Computed values

| formula | space group | system | expt. | method | result |
|---|---|---|---|---|---|
| Heusler FeCo₂Ga | - | - | formation enthalpy -103.2 kJ/mol (powder, 298 K, high-temperature direct synthesis calorimetry) | DFT (r2SCAN) | formation energy -0.27 eV per atom |
| magnesium indium telluride | No. 40 | - | - | MACE-MPA-0 (machine-learned potential) | shear modulus (Hill average) 11.91 GPa; Young's modulus (Hill average) 30.71 GPa; Poisson's ratio (Hill average) 0.289; longitudinal speed of sound in a polycrystal 2.856 km/s; transverse speed of sound in a polycrystal 1.555 km/s; elastic Debye temperature 155.2 K |
| Hf₃Zr₃PtNi | No. 146 | - | - | r²SCAN+rVV10 | density of states within about 0.2 eV of the Fermi level 1.094 states/eV per atom |
| La₃Si₂ | No. 127 | - | - | rev-vdW-DF2+U | density of states within about 0.2 eV of the Fermi level 1.119 states/eV per atom |
| SrMgAg₂In₂ | No. 164 | +1% biaxial strain in the (0001) plane | - | TM | density of states within about 0.2 eV of the Fermi level 0.440 states/eV per atom; mean in-plane stress, positive in tension 1.202 GPa |
| MgPb3Se2Te2 | R3m | - | - | DFT (r2SCAN) | volume 29.9 Å³ per atom |
| C8H6N2S6 | P21/c | - | - | r²SCAN+D3(BJ) | hole mass (harmonic mean over directions) 1.041 m_e |
| MgCdHg₂Se₄ | No. 121 | +2% biaxial strain in the (110) plane | - | DFT (PBEsol) | energy relative to the unstrained cell 5.029 meV/atom; mean in-plane stress, positive in tension 1.480 GPa |
| In2Al3As4Sb | I-4m2 | - | - | PET-MAD-S 1.6 (machine-learned potential) | shear modulus (Hill average) 30.45 GPa; Young's modulus (Hill average) 78.09 GPa; elastic constant C11 105.6 GPa; elastic constant C12 26.89 GPa; elastic constant C13 46.64 GPa; elastic constant C33 86.30 GPa |
| Hf₅Pt₄Au | No. 123 | on the lattice of Ti5Pt4Au | - | DFT (r2SCAN) | density of states within about 0.2 eV of the Fermi level 0.659 states/eV per atom |
| In₂AlP₂As | No. 139 | - | - | DFT (PBEsol) | formation energy -0.09 eV per atom |
| InGaAl₈As₄Bi₆ | No. 6 | - | - | TPSS | reflectance at 589 nm 41.44 %; refractive index at 589 nm 4.191; extinction coefficient at 589 nm 1.297; refractive index at 193 nm 0.871; extinction coefficient at 193 nm 2.232 |
| SrAg2SeTe | P3m1 | +3% biaxial strain in the (10-10) plane | - | r²SCAN+SOC | calculated smallest direct gap 0.510 eV |
| titanium | No. 223 | - | - | SCAN+rVV10 | density of states within about 0.2 eV of the Fermi level 1.568 states/eV per atom; spin polarisation near the Fermi level -27.71 %; largest spin moment on one atom 0.730 μB |
| Ti₇Mn₂ | No. 12 | -0.8% biaxial strain in the (001) plane | - | SevenNet-l3i5 (machine-learned potential) | energy relative to the unstrained cell 0.915 meV/atom; mean in-plane stress, positive in tension -1.172 GPa |
| SbGaO3 | Pm-3m | - | - | mBJ | electron effective mass 0.22 electron masses |
| Ta4TiV3Fe4 | P2/m | - | - | hybrid DFT (HSE06) | calculated band gap 0.00 eV |
| Cs3RbO8 | C2 | - | - | DFT (PBEsol) | density of states within about 0.4 eV of the Fermi level 1.282 states/eV per atom |
| In6Se3S2 | R-3m | - | - | PET-OMat-S (machine-learned potential) | lowest optical phonon at the zone centre (negative if imaginary) 22.74 cm⁻¹ |
| C18H10Cl2N2O4 | P21/c | - | - | r²SCAN+rVV10 | formation energy -0.21 eV per atom |
| NiAs-type NbS | P63/mmc | +3% uniaxial strain along [1-100], other dimensions held | - | HSE12 | density of states within about 0.2 eV of the Fermi level 0.482 states/eV per atom; mean Fermi velocity 7.385 10⁵ m/s; energy relative to the unstrained cell 11.76 meV/atom; uniaxial stress, positive in tension 8.182 GPa |
| HfAgZn₂ | No. 225 | - | - | N12-SX | calculated band gap 0.00 eV |
| NiIrCu₆ | No. 123 | - | - | PET-OMat-S (machine-learned potential) | bulk modulus 172 GPa |
| Ta₂Nb₅ | No. 12 | - | - | DFT (PBEsol) | volume 17.5 Å³ per atom |